DFT results

With r²SCAN, we obtain for a (11-20) slab of Fe<sub>5</sub>Co intermetallic (space group No. 164) (7.9 Å thick) a net moment of 2.60 μB per atom.
With GGA-PBEsol, we obtain for the neutral As self-interstitial in As<sub>4</sub>PSe<sub>3</sub>Y<sub>8</sub> (space group No. 166) (32-atom simulation cell) a density of states within about 0.4 eV of the Fermi level of 0.291 states/eV per atom.
With r²SCAN, we obtain for neutral antisite Cu on the P sublattice in SrCuP (strontium copper phosphide) (space group No. 187) (24-atom cell, μ<sub>i</sub> = μ<sub>i</sub>(pure element)) a defect formation energy of 3.38 eV.
Calculations on a neutral O vacancy (site 3 of 4) in Mg<sub>7</sub>ZnO<sub>8</sub> (magnesium zinc oxide) (space group No. 123) (32-atom simulation cell) with MN15 yield a theoretical widest gap near the Fermi level of 4.104 eV and a theoretical gap between filled and empty levels of 4.104 eV.
Calculations on a (110) slab of Co<sub>2</sub>ZnAl<sub>3</sub> intermetallic (space group No. 123) (8.1 Å thick) with GGA-PBEsol yield a theoretical band gap of 0.00 eV.
With GAM, we obtain for a (100) slab of Y<sub>3</sub>Ge<sub>2</sub> (yttrium germanide) (space group No. 127) (11.3 Å thick) a work function of 3.09 eV.
Calculations on Pd5Sn (space group Cmme) with PET-OMat-S (machine-learned potential) yield a lowest optical phonon at the zone centre (negative if imaginary) of 36.09 cm⁻¹.
Calculations on Ir7Rh2 (space group P-31m) with GGA-PBEsol yield a bulk modulus of 368 GPa.
Calculations on BP (space group No. 42) with DFT-LDA yield a volume of 15.9 Å³ per atom. When BP (F-43m) is measured, the volume is 11.77 Å³/atom (diffraction).
Calculations on L12 NbRu3 (space group Pm-3m) with HISS yield a density of states within about 0.4 eV of the Fermi level of 0.811 states/eV per atom.
Calculations on the neutral Ni self-interstitial in Ra<sub>2</sub>IrNiO<sub>6</sub> (radium iridium nickel oxide) (space group No. 225) (30-atom simulation cell) with GGA-PBEsol (remark: doubtful: the moment doesn't fit the electron count, so bands are partly filled on this k-mesh) yield a density of states within about 0.4 eV of the Fermi level of 0.508 states/eV per atom, a spin polarisation near the Fermi level of -27.89 %, a net spin moment of the cell of 12.89 μB and a largest spin moment on one atom of 1.604 μB.
With r2SCAN+rVV10, we obtain for MgRuCoGe (space group F-43m) a volume of 12.8 Å³ per atom.
Calculations on Cu3Ga3Se2Te4 (space group Cc) with HSE yield a theoretical widest gap near the Fermi level of 1.083 eV and a theoretical gap between filled and empty levels of 1.083 eV.
Calculations on Ge<sub>2</sub>Ni<sub>3</sub>SiTi<sub>3</sub> (space group No. 189) with r2SCAN-L yield a density of states within about 0.4 eV of the Fermi level of 0.713 states/eV per atom.
Calculations on the (110) surface of Ru2NiAl2 (space group I4mm) (4.2 Å film) with optB86b-vdW yield a work function of 4.89 eV.
With HSEsol, we obtain for TaW<sub>4</sub>Mo intermetallic (space group No. 164) a density of states within about 0.4 eV of the Fermi level of 0.329 states/eV per atom.